## Al2Co3O12Si3 (Ia-3d, #230)
revPBE results
bulk modulus: 132 GPa

## P2S8Zn3 (P-4n2, #118), on the r2SCAN structure
G0W0@r2SCAN results
computed band gap: 4.13 eV
experiment: band gap 3.12 eV (optical)

## Sr2Si5N8 (Pmn21)
rVV10 results
volume: 12.5 Å³ per atom

## MnPSe3 (R-3, #148)
optB88-vdW results
remark: in its own antiferromagnetic order
net moment: 0.00 μB per atom